Calculated properties

IrNi3GeSi3 [No. 6]
functional: BLYP
calculated band gap: 0.0 eV

RuCuAl [No. 74]
functional: PBEsol
calculated band gap: 0.0 eV

InAlP2 [No. 115], uniaxial [001] strain of +2.4%
functional: HSE06@PBE
calculated band gap: 2.2 eV
observed: Al0.5In0.5P (alloy, F-43m): smallest direct gap 2.69 eV (film, 5 K)

Pb2SeCTe5 [P3m1], on the lattice of Ge2SeCTe5
functional: HSE06
remark: doubtful: the step to a band edge, which was taken from another method's bands, may not hold here
calculated band gap: 0.0 eV